First-principles data

r²SCAN+U predicts that Fe$_{3}$O$_{2}$(O$_{2}$)$_{3}$ (space group R$\bar{3}$m) has a volume of 10.8 Å³ per atom. r²SCAN+rVV10 gives KFeSeS (space group C2) a volume of 25.6 Å³ per atom. r2SCAN gives Zr$_{3}$SbN (space group Cmcm) a volume of 18.2 Å³ per atom. r2SCAN predicts that Sr$_{4}$GeP (space group P4/mmm) has a volume of 34.4 Å³ per atom. r2SCAN predicts that FeNi2P (space group Pnma) has a volume of 11.3 Å³ per atom. Experimentally, K2PuCl6 (C2/m) has a volume of 31.14 Å³/atom (diffraction). r²SCAN+rVV10 gives K$_{2}$PuCl$_{6}$ (space group P$\bar{1}$) a volume of 29.2 Å³ per atom. r2SCAN predicts that Sr$_{2}$Ir$_{3}$ZnSi$_{4}$ (space group P$\bar{4}$m2) has a volume of 17.9 Å³ per atom. r2SCAN predicts that Ba$_{2}$CaB$_{18}$ (space group P4/mmm) has a volume of 10.8 Å³ per atom. r²SCAN+U gives Pu$_{3}$Cl$_{3}$F$_{5}$ (space group P$\bar{6}$2m) a volume of 23.6 Å³ per atom. r2SCAN predicts that Nb$_{5}$W$_{2}$ (space group I4/mmm) has a volume of 17.3 Å³ per atom. r2SCAN predicts that LaCoCuAl5 (space group Imm2) has a volume of 17.2 Å³ per atom. r2SCAN gives MgCrB$_{4}$ (space group Immm) a volume of 8.5 Å³ per atom.